{"formula": "NiAs-type CrTe", "sg": "P6_3/mmc", "xc": "r²SCAN", "mean linear thermal expansion (100 K) [ppm/K]": 12.4, "mean linear thermal expansion (200 K) [ppm/K]": 15.3, "mean linear thermal expansion (300 K) [ppm/K]": 16.0, "mean linear thermal expansion (400 K) [ppm/K]": 16.2, "mean linear thermal expansion (500 K) [ppm/K]": 16.4, "mean linear thermal expansion (700 K) [ppm/K]": 16.5, "observed": "linear thermal expansion coefficient = -9.6 10⁻⁶/K (280 to 340 K, variable-temperature X-ray diffraction)"}
{"formula": "MgVO2", "sg": "R-3m", "xc": "HSE06", "electronic permittivity": 4.11, "refractive index": 2.03, "birefringence": 0.162, "reflectance below the gap": 0.115, "electronic polarisability [Å³ per formula unit]": 4.69}